We ran r2SCAN+U+rVV10 on NiFe2Cl6 (P21, monoclinic) and found that its theoretical band gap is 2.60 eV.
When TiTa3WB5O20 (Imm2, orthorhombic) is calculated with HSE, the theoretical band gap is 3.86 eV.
We ran HSE on RaSiF6 (F-43m, cubic) and found that its theoretical band gap is 9.64 eV.
When ZrRu2O7 (P21, monoclinic) is calculated with r2SCAN+rVV10, the theoretical band gap is 0.10 eV.
We ran HSE on AuCrS2 (P63/mmc) and found that its theoretical band gap is 1.89 eV.
When MnNb2S4 (P-3m1, trigonal) is calculated with HSE, the theoretical band gap is 0.00 eV.
We ran HSE on BaAgO2 (P4/mmm, tetragonal) and found that its theoretical band gap is 0.00 eV.
We ran r2SCAN+rVV10 on Pt2Ga2Te5 (P3m1, trigonal) and found that its theoretical band gap is 0.00 eV.
We ran r2SCAN+U on GaV2O4 (C2/c, monoclinic) and found that its theoretical band gap is 0.13 eV.
When Ta3N3SeS2 (Pmmn, orthorhombic) is calculated with B3LYP, the theoretical band gap is 1.77 eV.
When NaAg(NO3)F (P212121, orthorhombic) is calculated with HSE, the theoretical band gap is 4.10 eV.
Experiment gives MnSiN2 (Pna21) a band gap of 3.5 eV (powder, diffuse reflectance). We ran HSE on manganese silicon nitride (MnSiN2) (I-42d, tetragonal) and found that its theoretical band gap is 3.44 eV.
We ran r²SCAN on Au4Si (I-42m, tetragonal) (no spin) and found that its theoretical band gap is 0.00 eV.
When Hf3PtC2 (Cmcm, orthorhombic) is calculated with r²SCAN, the theoretical band gap is 0.00 eV.
When Ru2AgGe (P21, monoclinic) is calculated with r²SCAN, the theoretical band gap is 0.00 eV.
We ran r2SCAN+rVV10 on NiCoTe3 (I41/amd, tetragonal) and found that its theoretical band gap is 0.00 eV.
We ran r2SCAN+rVV10 on Lu2In3P5 (Cmc21, orthorhombic) and found that its theoretical band gap is 1.70 eV.
When T-La2CuO4 (I4/mmm) is calculated with r2SCAN+U, the theoretical band gap is 1.67 eV.
When SnSb2O7 (C2221, orthorhombic) is calculated with r2SCAN+rVV10, the theoretical band gap is 0.76 eV.
When Sc2GaTiO6 (P1, triclinic) is calculated with r2SCAN+U, the theoretical band gap is 1.20 eV.
When Si2BAs (I-42d) is calculated with HSE06 with spin-orbit coupling, the theoretical band gap is 0.58 eV.
We ran HSE on ScMoO4F (C2/c, monoclinic) and found that its theoretical band gap is 5.40 eV.
We ran r2SCAN+rVV10 on MgCoTe3 (R-3, rhombohedral) and found that its theoretical band gap is 0.00 eV.
When Ni7Mn23O40 (P-1, triclinic) is calculated with r2SCAN+U, the theoretical band gap is 0.37 eV.